{"formula": "Pd3Cd", "sg": "I4/mmm", "xc": "isotropic Eliashberg theory in PBEsol", "superconducting Tc within the isotropic approximation to Eliashberg theory [K]": 0.0}
{"formula": "NaInPb6", "sg": "Fm-3m, cubic", "xc": "isotropic Eliashberg theory in PBEsol", "superconducting Tc within the isotropic approximation to Eliashberg theory [K]": 3.0}
{"formula": "Li2BaGe2", "sg": "I4/mmm", "xc": "isotropic Eliashberg theory in PBEsol", "superconducting Tc within the isotropic approximation to Eliashberg theory [K]": 1.4}
{"formula": "LiZrRuGe", "sg": "F-43m, cubic", "xc": "isotropic Eliashberg theory in PBEsol", "superconducting Tc within the isotropic approximation to Eliashberg theory [K]": 10.7}
{"formula": "NaAuBi", "sg": "F-43m", "xc": "isotropic Eliashberg theory in PBEsol", "superconducting Tc within the isotropic approximation to Eliashberg theory [K]": 0.0}
{"formula": "Sc2NbMoC4", "sg": "R-3m, rhombohedral", "xc": "isotropic Eliashberg theory in PBEsol", "superconducting Tc within the isotropic approximation to Eliashberg theory [K]": 10.1}
{"formula": "CsCl-type YTl", "sg": "Pm-3m", "xc": "isotropic Eliashberg theory in PBEsol", "superconducting Tc within the isotropic approximation to Eliashberg theory [K]": 0.0}
{"formula": "AuCu3-type ScGa3", "xc": "isotropic Eliashberg theory in PBEsol", "superconducting Tc within the isotropic approximation to Eliashberg theory [K]": 1.6, "expt.": "superconducting temperature = 2.1 K (give or take 0.2, by magnetisation, heat capacity and resistivity, on a single crystal)"}